Simulation summary

DFT (r2SCAN) run on BiO9Ta3 (Pnma) finished: shear modulus = 102 GPa, Young's modulus = 253 GPa
DFT (r2SCAN) run on Ba3NSn (P63/mmc) finished: shear modulus = 7 GPa, Young's modulus = 20 GPa
DFT (r2SCAN) run on Ta2Nb3C4 (C2/m) finished: shear modulus = 169 GPa, Young's modulus = 418 GPa
DFT-PBEsol run on CeNi2Si3 (I4/mmm) finished: shear modulus = 84 GPa, Young's modulus = 211 GPa
DFT (r2SCAN) run on Hf2NiSi2 (C2/m) finished: shear modulus = 90 GPa, Young's modulus = 230 GPa
DFT (r2SCAN) run on STeZn2 (Cm) finished: shear modulus = 30 GPa, Young's modulus = 77 GPa
r2SCAN+U run on AsNiO3 (P1) finished: shear modulus = 49 GPa, Young's modulus = 126 GPa
r2SCAN+rVV10 run on Cu2LaRh3 (P6/mmm) finished: shear modulus = 65 GPa, Young's modulus = 171 GPa
r2SCAN+rVV10 run on In2IrSr (Cmcm) finished: shear modulus = 29 GPa, Young's modulus = 75 GPa
r2SCAN+rVV10 run on InSc4Te6 (Cmcm) finished: shear modulus = 25 GPa, Young's modulus = 63 GPa
r2SCAN+rVV10 run on weberite-type La3O7Ta finished: shear modulus = 73 GPa, Young's modulus = 185 GPa
DFT (r2SCAN) run on N4Ti4Y (I4/m) finished: shear modulus = 135 GPa, Young's modulus = 334 GPa
DFT (r2SCAN) run on Lu3Pt5 (P-62m) finished: shear modulus = 38 GPa, Young's modulus = 105 GPa
DFT (r2SCAN) run on post-perovskite calcium tin oxide finished: shear modulus = 78 GPa, Young's modulus = 200 GPa [expt.: CaSnO3 (Pnma): shear modulus 88 GPa (powder, ultrasonic interferometry)]
DFT (r2SCAN) run on Hf6N5 (C2/m) finished: shear modulus = 136 GPa, Young's modulus = 344 GPa
DFT (r2SCAN) run on C4Sc5Zr (C2/m) finished: shear modulus = 89 GPa, Young's modulus = 215 GPa
DFT (r2SCAN) run on cubic indium(III) nitride finished: shear modulus = 55 GPa, Young's modulus = 145 GPa
DFT (r2SCAN) run on O4RuTa (C2/m) finished: shear modulus = 83 GPa, Young's modulus = 223 GPa
DFT (r2SCAN) run on CuO28P8Zr3 (P1) finished: shear modulus = 39 GPa, Young's modulus = 83 GPa
r2SCAN+rVV10 run on MgO3Zn2 (Cmc21) finished: shear modulus = 43 GPa, Young's modulus = 118 GPa
DFT (r2SCAN) run on HgIn3Zr2 (Cmmm) finished: shear modulus = 49 GPa, Young's modulus = 125 GPa
r2SCAN+U+rVV10 run on manganese selenate (MnSeO4) (Pnma) finished: shear modulus = 32 GPa, Young's modulus = 82 GPa
DFT-PBEsol run on Cu2InLa2 (P4/mbm) finished: shear modulus = 24 GPa, Young's modulus = 64 GPa
DFT (r2SCAN) run on Au6CuIn3 (R-3) finished: shear modulus = 24 GPa, Young's modulus = 66 GPa
DFT (r2SCAN) run on Mo11RuSi24 (P1) finished: shear modulus = 140 GPa, Young's modulus = 347 GPa
DFT (r2SCAN) run on Ti4Fe2As3 (Amm2) finished: shear modulus = 86 GPa, Young's modulus = 216 GPa
DFT (r2SCAN) run on Pd2Te3 (R-3m) finished: shear modulus = 23 GPa, Young's modulus = 61 GPa
DFT (r2SCAN) run on La3Ag4Si4 (Immm) finished: shear modulus = 47 GPa, Young's modulus = 119 GPa
DFT (r2SCAN) run on O4SiSn (Cmcm) finished: shear modulus = 73 GPa, Young's modulus = 181 GPa
DFT (r2SCAN) run on AgAu2Ca2 (Immm) finished: shear modulus = 22 GPa, Young's modulus = 60 GPa
DFT (r2SCAN) run on AgF6Ir (R-3) finished: shear modulus = 8 GPa, Young's modulus = 21 GPa
DFT (r2SCAN) run on Hf2N3Rb (I4/mmm) finished: shear modulus = 72 GPa, Young's modulus = 187 GPa